Calculated properties

| crystal | symmetry | case | method | result | lab value |
|---|---|---|---|---|---|
| InAl4P3As2 | R3m, rhombohedral | - | DFT-LDA | calculated smallest direct gap 1.661 eV | - |
| CdMgSSe | Pmm2, orthorhombic | - | r²SCAN | formation energy -1.17 eV/atom | - |
| TaPdGe | P4/nmm, tetragonal | - | r²SCAN | density 11.81 g/cm³; mean distance to the nearest neighbour 2.618 Å; lattice constant a 3.874 Å; lattice constant c 6.742 Å; mean distance from the Ta site to its 12 nearest neighbours 2.814 Å | - |
| 2H-InSe | P6_3/mmc, hexagonal | at 2 GPa | GLLB-SC | calculated smallest direct gap 1.055 eV | InSe (P63/mmc): band gap = 1.34 eV (as the energy of the lowest free exciton, at 17 K, by optical absorption, on a single crystal) |